DFT results

AuInSb (P4/nmm, #129) was studied in AM05, where its heat of formation equals -0.10 eV per atom.
NaAlP2Se3S3 (P1, #1) was studied in HSE06+D3 (remark: without LO-TO splitting), where its highest Γ-point phonon frequency equals 564 cm-1.
Li2PtH4 (I4/mmm, #139) was studied in HSE06, where its theoretical energy band gap equals 2.96 eV.
Within r2SCAN, Pt2Cu3 (R-3m, #166) (+2.4% equibiaxial strain in (0001)) is found to have a theoretical energy band gap of 0.00 eV.
spinel ZnGa2O4 (Fd-3m) (+3% uniaxial strain along [110]) was studied in HSE06 (remark: without LO-TO splitting), where its highest Γ-point phonon frequency equals 705 cm-1. Experimentally, unstrained ZnGa2O4 (Fd-3m) has a highest zone-centre phonon of 706 cm⁻¹ (powder, Raman).
Cu2AgAl3 (P4/mmm, #123) was studied in EAM (force field) (remark: doubtful: it relaxed to a cell whose proportions differ from the given one's by over 8%), where its incompressibility equals 106 GPa.
Within r2SCAN+SOC, Ta2Nb2CN (P-3m1, #164) is found to have a heat of formation of -0.84 eV per atom.
Within B3LYP, Cd3Se2Te (Imm2, #44) is found to have a theoretical lowest direct bandgap of 1.374 eV.
Within HSE06, ZrPd2Ag (I4/mmm, #139) is found to have a mean atomic volume of 16.7 Å^3/atom.
Within HSE06, NbCo2Al3 (P4/mmm, #123) is found to have a theoretical energy band gap of 0.00 eV.
LaAgAuSi2 (F222, #22) was studied in MS0, where its mean atomic volume equals 19.1 Å^3/atom.
AgZnIn2 (Amm2) was studied in HSEsol (remark: doubtful: the k-mesh, or the interpolation on it, may be too coarse), where its near-Fermi-level density of states (DOS, window half-width ≈ 0.2 eV) equals 0.298 states/eV per atom and its average electron speed at the Fermi level equals 12.36 10⁵ m/s.
Mg2Sc3TiC2Sn2 (Fmmm, #69) was studied in SevenNet-0 (machine-learned potential), where its transverse elastic wave velocity in the polycrystal equals 3.048 km/s and its Debye temperature from elastic constants equals 391.0 K.
CaB2Se4 (Cccm, #66) was studied in PBEsol, where its theoretical lowest direct bandgap equals 1.380 eV.
Within r2SCAN, MgY2Rh2 (Immm, #71) (P = 3 GPa) (remark: without LO-TO splitting) is found to have a highest Γ-point phonon frequency of 331 cm-1.
Within AM05, ordered ScAs0.25Sb0.75 (Cmmm, #65) is found to have a heat of formation of -1.03 eV per atom.
Hf3TiCN2 (I4mm, #107) was studied in PBEsol, where its mean atomic volume equals 12.7 Å^3/atom.
BaB2SiTe6 (P1, #1) was studied in PBEsol (remark: without LO-TO splitting), where its highest Γ-point phonon frequency equals 556 cm-1.
YTlSe2 (R-3m) was studied in r2SCAN, where its static k value equals 21.7.
ordered Mg0.5Zn0.5O (P-4m2, #115) (+2% strain applied along the [001] axis) was studied in BLYP, where its strain energy per atom equals 1.172 meV per atom and its uniaxial stress (+ tensile, − compressive) equals 1.465 GPa.
CsRbMg2As2 (P4mm) was studied in PET-MAD-S 1.6 (machine-learned potential), where its incompressibility equals 22 GPa.
Within PET-OMat-S+D3(BJ) (machine-learned potential), delta-GaSe (P63mc) (+2% uniaxial strain along [1-100]) is found to have a mean atomic volume of 24.8 Å^3/atom. In the lab, unstrained GaSe (P63mc) shows a volume of 24.41 Å³/atom (diffraction).
Within HSE06, Cu2CdGeTe4 (I-42m, #121) (P = 1.5 GPa) is found to have a mean atomic volume of 28.1 Å^3/atom.
LaScPt2Zn (I-4m2, #119) (lattice parameters set to SrScPt2Zn values) was studied in HISS, where its theoretical energy band gap equals 0.00 eV.
Within r2SCAN, TiOsIrAl (F-43m, #216) is found to have a harmonic mean of the directional hole effective masses of 0.219 m₀.
V4NiPd (Cmmm, #65) (-3% equibiaxial strain in (001)) was studied in PBEsol, where its lowest zone-centre optic mode frequency (negative when imaginary) equals 125.2 cm-1.
Within HSE12, La2Ge2Se (R-3m) (+2.25% shear strain between [0001] and [11-20]) is found to have a theoretical energy band gap of 0.00 eV.
InB4As5 (Imm2) was studied in LDA (remark: doubtful: it includes the strain energy of another functional's geometry), where its heat of formation equals 0.09 eV per atom.
Within MACE-MPA-0+D3(BJ) (machine-learned potential), CaZn3O4 (P-4m2, #115) is found to have an arithmetic mean of the Voigt and Reuss shear moduli of 21.44 GPa, an E_VRH of 60.30 GPa, a C11 of 172.9 GPa, a C12 of 68.55 GPa, a C13 of 97.82 GPa and a C33 of 109.4 GPa.
Within MS-PBEl, CsN2 (I4/mmm, #139) is found to have a near-Fermi-level density of states (DOS, window half-width ≈ 0.2 eV) of 0.764 states/eV per atom and an average electron speed at the Fermi level of 3.315 10⁵ m/s.
Within vdW-DF-cx, Fe2Co3Sn (P-3m1, #164) (lattice parameters set to Fe2Co3Ge values) is found to have a theoretical energy band gap of 0.00 eV.
Co2GaGe (Fm-3m, #225) was studied in LDA, where its net magnetic moment μ equals 0.29 μB per atom.